formula; symmetry; system; functional; remark; E_vac − E_VBM [eV]; lab value
MgSiN2; P3m1; (11-20) surface, 9.3 Å film; r2SCAN; -; 4.89; -
tetragonal SiS2; I-42d; (110) surface, 13.4 Å film; PBE+D3; -; 6.77; -
GaAl2N3; P-3m1; (11-20) surface, 5.8 Å film; PBEsol; -; 4.66; -
Sn2GeSeTe2; P3m1; (11-20) surface, 4.3 Å film; PBEsol; -; 4.67; -
MgO (magnesium oxide); -; (001)-oriented surface, 8.5 Å film; HSE06; -; 6.37; MgO (Fm-3m): ionisation energy 9.1 eV (UPS)
ScYAlN3; P3m1; (11-20)-oriented surface, 6.3 Å film; PBEsol; -; 3.37; -
WSeTe; P6_3mc; 2D sheet, 2 layers; LDA; doubtful; 5.75; -
A-type yttrium oxide; -; (11-20)-oriented surface, 5.5 Å film; RPBE; -; 3.53; -
BiSbSTe2; R3m; sheet, 3 layers; PBE+D3(BJ); doubtful; 4.08; -
HfSSe; P3m1; 2D sheet, 2 layers; LDA; doubtful; 5.73; -
ScSbSTe2; Cm; 2D sheet, 1 layer; HSEsol; doubtful; 5.33; -
stishovite (silica); P4_2/mnm; (001)-oriented surface, 8.1 Å film; PBE; -; 6.76; SiO2 (amorphous): ionisation energy 9.4 eV
ordered Ga0.75Al0.25Sb; Cm; (010)-oriented surface, 4.3 Å film; PBEsol; -; 4.91; -
InP (indium phosphide); -; (110)-oriented surface, 8.3 Å film; PBEsol; -; 5.23; ionisation energy 5.77 eV (single crystal, (110) face, 1x1 surface)
ordered Zr0.5Ti0.5O2; Pmma; (100)-oriented surface, 9.7 Å film; LDA+U; -; 6.58; -
TiCrBr5Cl; -; sheet; PBEsol; -; 4.97; -
Ta2O5 (tantalum pentoxide); Cmmm; (010)-oriented surface, 19.5 Å film; PBEsol; -; 5.65; -
In3P2As; P3m1; (11-20) surface, 6.4 Å film; PBE; -; 5.12; -
3R-molybdenum disulfide; -; 2D sheet, 2 layers; LDA; doubtful; 5.49; MoS2 (2H monolayer, P63/mmc): ionisation energy 6.02 eV (monolayer, UPS)
ordered Mg0.5Zn0.5O; P3m1; (11-20)-oriented surface, 6.5 Å film; PBEsol; -; 5.73; -
t-hafnium oxide; -; (100)-oriented surface, 8.9 Å film; r²SCAN+D3(BJ); -; 5.31; -
wurtzite indium antimonide; -; (11-20)-oriented surface, 4.6 Å film; rev-vdW-DF2; -; 5.15; InSb (F-43m): ionisation energy 4.77 eV (photothreshold)
MnSbS2Br; C2/m; (010)-oriented surface, 5.7 Å film; PBEsol; -; 4.57; -
InAlAsSb; P3m1; (11-20)-oriented surface, 13.0 Å film; HSEsol; -; 5.32; -
bulk Janus 3R-MoSSe; -; 2D sheet, 2 layers; r2SCAN; doubtful; 4.58; -
AlN (aluminum nitride); -; (10-10)-oriented surface, 8.1 Å film; PBEsol+D3(BJ); -; 5.68; AlN (P63mc): ionisation energy 9.5 eV (air-exposed epitaxial film, unchanged after sputter and anneal, synchrotron ARUPS)
Li3N; P6/mmm; (10-10) surface, 9.4 Å film; HSE06@PBE; -; 3.66; -
InGaAlN3; P2_1; (100)-oriented surface, 9.8 Å film; PBEsol+D3(BJ); -; 5.44; -
ordered Hf0.5Zr0.5O2; Pc; (010)-oriented surface, 10.1 Å film; r2SCAN; -; 7.35; -
pseudobrookite-type magnesium dititanate; -; (001)-oriented surface, 5.1 Å film; PBE; -; 6.01; -
BiInI2Br4; P1; 2D sheet, 1 layer; PBE0@PBE; -; 7.76; -
Cd2PI; P3m1; (11-20)-oriented surface, 8.7 Å film; PBE+D3(BJ); -; 5.27; -